EuMoO4 (space group I41/a) by r2SCAN+U+rVV10 → density 6.42 g/cc, decomposition energy ΔEd (compound minus competing phases) -52 meV per atom, density of states at the Fermi level 0.58 per eV per atom
monoclinic RbV₅Se₈ (space group No. 12) by r2SCAN+rVV10 → mean atomic volume 21.1 Å3/atom
monoclinic K₂Hg₃F₈ (space group No. 12) by r2SCAN → heat of formation -2.01 eV/atom
tetragonal LiCu₂PS₄ (space group No. 121) by r2SCAN → mean atomic volume 17.8 Å3/atom
hexagonal Ho₂CTe (space group No. 194) by r2SCAN+rVV10 (remark: 4f moments left out) → net spin moment 0.00 μB per atom
Hf2ZrSi2 (space group P4/mbm) by r2SCAN → density 9.21 g/cc, decomposition energy ΔEd (compound minus competing phases) 23 meV per atom, E_coh 6.40 eV/atom, density of states at the Fermi level 0.68 per eV per atom
orthorhombic strontium indium oxide (space group No. 62) by HSE06 → computed VBM–CBM gap 3.46 eV; vs measured: band gap = 3.6 eV (tunnel structure)
Ba3Si2As4 (space group C2/c) by r2SCAN+rVV10 → computed VBM–CBM gap 0.99 eV
CePtBi (space group F-43m) by the relaxation of a second structure type (r2SCAN) → ΔEg (DFT, original → ZrBeSi-type structure) -0.13 eV, volume difference of the ZrBeSi-type polymorph relative to the original structure -3.5 %
Cs3NbCl8 (space group P63mc) by r2SCAN+rVV10 → shear modulus of elasticity 6 GPa, elastic modulus 15 GPa
rhombohedral Zr₈N₅ (space group No. 166) by r2SCAN → mean atomic volume 15.0 Å3/atom
rhombohedral K₄CdAs₂ (space group No. 166) by r2SCAN+rVV10 → mean atomic volume 37.6 Å3/atom; vs measured: volume = 38.42 Å³/atom (diffraction)